Task: estimate the rMS-RPBEl result for MnCoAl (P4/nmm, #129).
Answer: average DOS within approximately ±0.2 eV of the Fermi level 0.782 states/eV per atom, spin polarization near the Fermi level -27.03 % and largest single-site spin moment (m$_{max}$) 1.518 μ_B

Task: estimate the DFT (LDA) result for Mo$_{3}$Cr (Immm, #71) (-1% (001) biaxial strain).
Answer: average DOS within approximately ±0.2 eV of the Fermi level 0.671 states/eV per atom and ⟨v$_{F}$⟩ 5.966 10⁵ m/s

Task: estimate the HSE12s result for In$_{7}$Sn$_{2}$ (P$\bar{3}$1m, #162) (remark: doubtful).
Answer: average DOS within approximately ±0.2 eV of the Fermi level 0.418 states/eV per atom

Task: estimate the SCAN+rVV10 result for Au$_{2}$B (Pnnm, #58).
Answer: average DOS within approximately ±0.2 eV of the Fermi level 0.296 states/eV per atom

Q: What does LAK give for Hf$_{3}$ZrN$_{2}$S$_{2}$ (P3m1, #156)?
A: The average DOS within approximately ±0.2 eV of the Fermi level is 0.391 states/eV per atom.

Q: What does DFT (LDA) give for Cu$_{4}$S$_{3}$O (I$\bar{4}$2m, #121) (under 5 GPa pressure)?
A: The average DOS within approximately ±0.2 eV of the Fermi level is 0.403 states/eV per atom.

Q: What does DFT (LDA) give for CaBi$_{2}$ (P2$_{1}$/m, #11) (at the lattice parameters of CaSb$_{2}$)?
A: The average DOS within approximately ±0.2 eV of the Fermi level is 0.299 states/eV per atom.

Task: estimate the OFR2 result for ScTaB4 (P6/mmm).
Answer: average DOS within approximately ±0.2 eV of the Fermi level 0.150 states/eV per atom

Task: estimate the DFT-PBEsol result for LaTi$_{2}$AlC (P4/mmm, #123).
Answer: average DOS within approximately ±0.2 eV of the Fermi level 0.942 states/eV per atom, Hill-averaged shear modulus G$_{H}$ 51.74 GPa, polycrystalline Young's modulus (Hill) 133.2 GPa, single-crystal elastic constant C11 206.2 GPa, single-crystal elastic constant C12 90.32 GPa and single-crystal elastic constant C13 32.90 GPa

Q: What does optB88-vdW give for Zr3PtPd2Al3 (P-62m)?
A: The average DOS within approximately ±0.2 eV of the Fermi level is 0.674 states/eV per atom.

Q: What does LAK give for Ru$_{2}$PtNi (Cmmm, #65) (+2.4% biaxial (100) strain at constant perpendicular cell length)?
A: The average DOS within approximately ±0.2 eV of the Fermi level is 1.564 states/eV per atom, the ⟨v$_{F}$⟩ is 3.424 10⁵ m/s, the strain energy E$_{s}$ is 24.93 meV per atom and the ⟨σ$_{∥}$⟩ (tension positive) is 11.39 GPa.

Task: estimate the SOGGA result for gamma′-Ni$_{3}$Al (Pm$\bar{3}$m, #221) (+3.6% (110) biaxial strain).
Answer: average DOS within approximately ±0.2 eV of the Fermi level 0.956 states/eV per atom, ⟨v$_{F}$⟩ 2.288 10⁵ m/s, spin polarization near the Fermi level -40.59 %, largest single-site spin moment (m$_{max}$) 0.249 μ_B, strain energy E$_{s}$ 33.68 meV per atom and ⟨σ$_{∥}$⟩ (tension positive) 13.28 GPa
When unstrained Ni3Al (cubic Cu3Au type (L1_2), Pm-3m) is measured, the ordered moment is 0.075 μB (for Ni, magnetisation).

Task: estimate the MS2 result for Ti2RhAl5 (Cmmm).
Answer: average DOS within approximately ±0.2 eV of the Fermi level 0.550 states/eV per atom

Q: What does PBEsol+U give for LaAgGa$_{2}$Al (I$\bar{4}$m2, #119)?
A: The average DOS within approximately ±0.2 eV of the Fermi level is 0.257 states/eV per atom.

Task: estimate the TM result for CaSrSb$_{2}$As$_{2}$ (Pm, #6) (at the lattice parameters of BaSrSb$_{2}$As$_{2}$) (remark: doubtful).
Answer: average DOS within approximately ±0.2 eV of the Fermi level 0.264 states/eV per atom

Q: What does DFT-HSE06 give for Cd$_{2}$SnPbAs$_{4}$ (I$\bar{4}$2m, #121)?
A: The average DOS within approximately ±0.2 eV of the Fermi level is 0.042 states/eV per atom.